DFT results

1. CoGe2, (100) thin film, about 7 Å thick: HISS+SOC work function φ 4.75 eV
2. CsLiTlBi(11-20) (space group R3m), 4.9 Å film: optB88-vdW ionization potential (IP) 3.54 eV
3. La8Te11S (space group C2): DFT-PBEsol volume 38.8 A^3/atom
4. PtAu4Ag4 (space group I4/mmm), (001) surface, 6.2 Å film: HSEsol work function φ 4.83 eV
5. B2 TiRu (space group Pm-3m), (110) surface, 6.5 Å film: PET-OMAD-S (machine-learned potential) surface energy γ 2.66 J/m2
6. Lu5Sn3 (space group P63/mcm), Ti substituting for Lu (8-fold site), 10% Ti: DFT (LDA) (remark: doubtful) net magnetic moment of the simulation cell (spin only) 0.001 μ_B, highest spin magnetic moment among all atomic sites 0.000 μ_B
7. Pb5SSe2Te2(010) (space group C2/m), 8.8 Å film: WC (remark: doubtful: it includes the strain energy of another functional's geometry) surface energy γ 0.42 J/m2
8. Ca2Ir4ZnP3 (space group P-4m2), neutral V_Ir (site 3 of 3), 30-atom cell: SG4 DOS near E_F (about ±0.4 eV) 0.367 states/eV per atom
9. Hf4MoPd (space group P4/mmm), (110) surface, 4.7 Å film: MACE-MPA-0 (machine-learned potential) surface energy γ 1.65 J/m2
10. LaBi2Sc3O9 (space group Cm): DFT (LDA) (remark: doubtful: it includes the strain energy of another functional's geometry) ΔH_f -2.83 eV per atom
11. HfMo2N3 (space group P6322), (10-10) surface, 8.7 Å film: DFT-HSE06 DOS near E_F (about ±0.2 eV) 0.379 states/eV per atom
12. diamond cubic Si, Fe_Si, 1 in 32: GW (G0W0@r2SCAN) calculated largest spacing between adjacent energy levels near the Fermi level 0.891 eV, calculated electronic gap between occupied and empty levels 0.891 eV [measured: undoped Si (diamond cubic, Fd-3m): band gap 1.12 eV (300 K, absorptance spectroscopy with Tauc analysis)]
13. RhSbO4(010) (space group P21/c), 6.9 Å film: DFT-HSE06 conduction band minimum below the vacuum level 5.36 eV
14. BaIrRhP2 (space group I-4m2), (100) surface, 3.9 Å film: DFT-HSE06 (remark: doubtful: the cells may differ in a second way, such as a distortion that only some of them made, so their differences needn't come from the stated change) work function φ 4.42 eV
15. Be2SnSiP4 (space group I-4), (100) surface, 10.5 Å film: SCAN+rVV10 (remark: doubtful: it includes the strain energy of another functional's geometry) surface energy γ 1.35 J/m2
16. Sc6RuTe2 (space group P31m): rev-vdW-DF2 DOS near E_F (about ±0.4 eV) 0.981 states/eV per atom